Formula; Symmetry; Case; Functional; Remark; Result; measured
MoW2NbTe8; P3m1; -; HSE06; -; computed band gap Eg 0.0 eV; -
anti-CdI2-type Ti2O; P-3m1; -; mBEEF; -; atomic volume 12 A^3/atom; -
Al4ZrGeS10; Amm2; +0.5% biaxial strain in the (100) plane; r2SCAN; -; computed band gap Eg 0.9 eV; -
TlGeSbBr6; P312; -; LDA; doubtful: it includes the strain energy of another functional's geometry; formation enthalpy -0.9 eV/atom; -
Al2Cd2S2Se3; P-3m1; -; PET-OMAD-S (machine-learned potential); doubtful: it includes the strain energy of another functional's geometry; formation enthalpy -0.7 eV/atom; -
rock-salt HgSe; Fm-3m; at 6 GPa; LDA; -; computed band gap Eg 0.0 eV; HgSe (F-43m) at ambient pressure: band gap = 0.0 eV (zero-gap material)
InCuPdZr; F-43m; -; LDA (VWN); -; "density of states within about 0.2 eV of the Fermi energy 0.406 states/eV per atom; average band velocity magnitude at EF 4.630 10⁵ m/s"; -
Cs2KHS2O8; C2/m; -; PBEsol; -; K0 19 GPa; -
TiNb3CN3; P3m1; -0.8% biaxial strain in the (0001) plane; HSE06; -; density of states within about 0.2 eV of the Fermi energy 0.311 states/eV per atom; -
BiSc2LiO6; R3; -2.25% (0001) biaxial strain; PET-OMAD-S (machine-learned potential); -; "ΔE vs. the undeformed cell 9.492 meV atom⁻¹; avg. in-plane stress (+ = tension) -5.875 GPa"; -
MnNbCo4; F-43m; -; vdW-DF2; -; formation enthalpy -0.1 eV/atom; -
Ni5Fe; Cmmm; ε_[001] = +4.5%, uniaxial; r2SCAN; -; "density of states within about 0.2 eV of the Fermi energy 0.713 states/eV per atom; spin polarisation of the electronic states near the Fermi level -59.47 %; maximum local spin moment 3.107 Bohr magnetons"; -
InAgSe2; R-3m; -; PBEsol; -; "stiffness matrix element C13 58.56 GPa; stiffness matrix element C33 99.16 GPa; stiffness matrix element C44 12.17 GPa; Poisson's ratio (Voigt–Reuss–Hill average) 0.383; polycrystalline longitudinal sound velocity 3.695 km/s; polycrystalline transverse sound velocity 1.612 km/s"; InAgSe2 (tetragonal chalcopyrite, I-42d): longitudinal speed of sound = 3.296 km/s (ceramic, ultrasonic resonance interference), transverse speed of sound = 1.515 km/s (ceramic, ultrasonic resonance interference)
Ba2CdS3; P-3m1; -; GLLB-SC; -; effective mass of electrons 0.36 m_0; -
BiPTe2S4; P1; at 2 gigapascals; HSE06; doubtful: the cells may differ in a second way, such as a distortion that only some of them made, so their differences needn't come from the stated change; computed minimum direct band gap 1.861 eV; -
Sc3ZrRu4; C2/m; -; PBEsol; -; wavenumber of the lowest-lying optical phonon at the Brillouin zone centre (negative if imaginary) 95.04 cm⁻¹; -